First-principles data

Mg3PdGa3Si2 (P-62m) | r²SCAN | volume per atom 17 Å³ per atom
Sb2Se (C2/m, No. 12) | r2SCAN+rVV10 | volume per atom 29 Å³ per atom
VPd2Pt (P21/m, No. 11) | r²SCAN | volume per atom 15 Å³ per atom
Sr2Ca7 (P-62m, No. 189) | r²SCAN | volume per atom 46 Å³ per atom
CrAmS3 (Pnma, No. 62) | r²SCAN | volume per atom 19 Å³ per atom
Y2Cr2O7 (C2/m) | r2SCAN+U | volume per atom 14 Å³ per atom
La4Pt2Ag5 (P2/m, No. 10) | r²SCAN | volume per atom 25 Å³ per atom
MgRuF6 (P-31c, No. 163) | r²SCAN | volume per atom 12 Å³ per atom
Ba2Pt4ZnAs3 (P-4m2, No. 115) | r²SCAN | volume per atom 21 Å³ per atom
Sc2RhGe2 (P4/mbm) | r²SCAN | volume per atom 17 Å³ per atom
NbCoSi (Pnma) | r²SCAN | volume per atom 13 Å³ per atom
C2H6BiN9OS (P-1, No. 2) | r2SCAN+rVV10 | volume per atom 11 Å³ per atom; vs lab value: volume = 11.63 Å³/atom (173 K, diffraction)
GdYO2 (R-3m) | r²SCAN | volume per atom 18 Å³ per atom
cobalt(II) hexafluoroarsenate (P-1, No. 2) | r2SCAN+U+rVV10 | volume per atom 12 Å³ per atom
PtCuAu14 (Amm2, No. 38) | r²SCAN | volume per atom 17 Å³ per atom
KPu2F6 (I4/mmm, No. 139) | r²SCAN | volume per atom 17 Å³ per atom